DFT results

IrCo₂Cu₂Al₁₀ (P4mm, No. 99), +1% biaxial strain in the (001) plane by RPBE → volume 17 Å³/atom
WReS₂Se₂ (P6̄m2, No. 187), at 2 GPa by PBE+D3(BJ) → spin polarisation near the Fermi level -8.81 %, largest spin moment on one atom 0.397 μB
As2Se3 (C2/m), +2% uniaxial strain along [001] by DFT-LDA → mean electron effective mass 0.21 m_e; vs observed: unstrained As2Se3 (phase not stated): electron mass 0.36 m_e
Fe3TlTe3 (P63/m) by GGA-PBEsol → volume 22 Å³/atom; vs observed: volume 22.84 Å³/atom (diffraction)
Li2TaNbO6 (R3), +1.5% biaxial strain in the (10-10) plane by RPBE (remark: doubtful) → mean electron effective mass 2.83 m_e
MnAg (Pm-3m) by GGA-PBE (remark: not the ground state) → formation energy 0.2 eV/atom
Au2Cu2SnSb (I4mm) by PET-OMat-S (machine-learned potential) → bulk modulus 89 GPa
Ga4PBi2Sb (I-42m), +1.5% uniaxial strain along [001] by GGA-PBEsol → volume 28 Å³/atom